ZnMoN2 in P6_3mc, #186 / r2SCAN / shear modulus 125 GPa / Young's modulus 323 GPa
In8SbAs7 in F-43m / r2SCAN+rVV10 / shear modulus 27 GPa / Young's modulus 71 GPa
Y4GeS3 in R-3m, #166 / r2SCAN / shear modulus 53 GPa / Young's modulus 131 GPa
omega-Zr in P6/mmm, #191 / r2SCAN / shear modulus 50 GPa / Young's modulus 129 GPa [measured: shear modulus = 45.1 GPa (ultrasonic interferometry at 6.9-10.9 GPa), Young's modulus = 118.3 GPa (ultrasonic velocities)]
Sc4In3Al in P4/mmm, #123 / r2SCAN / shear modulus 44 GPa / Young's modulus 111 GPa
Ca2Zn3Ge in Pmc2_1, #26 / r2SCAN+rVV10 / shear modulus 40 GPa / Young's modulus 97 GPa
BaLu2Se4 in Pnma, #62 / r2SCAN / shear modulus 33 GPa / Young's modulus 83 GPa
Zr3AlC2 MAX phase in P63/mmc / PBEsol / shear modulus 110 GPa / Young's modulus 267 GPa
ScIr2O6 in P21/m / r2SCAN / shear modulus 89 GPa / Young's modulus 234 GPa
V6MnSi in Pm-3 / r2SCAN / shear modulus 106 GPa / Young's modulus 264 GPa
Cd3ZnSe4 in I-42m, #121 / r2SCAN+rVV10 / shear modulus 17 GPa / Young's modulus 47 GPa
chalcopyrite LiInTe2 in I-42d, #122 / r2SCAN+rVV10 / shear modulus 12 GPa / Young's modulus 30 GPa
CsInF3 in Fm-3m, #225 / r2SCAN / shear modulus 13 GPa / Young's modulus 34 GPa
ZrAl2Ge in I4/mmm, #139 / PBEsol / shear modulus 70 GPa / Young's modulus 175 GPa
Sr8PtSi2O14 in C2 / r2SCAN / shear modulus 41 GPa / Young's modulus 107 GPa
Pb2TmSbO6 in C2/c, #15 / r2SCAN / shear modulus 66 GPa / Young's modulus 169 GPa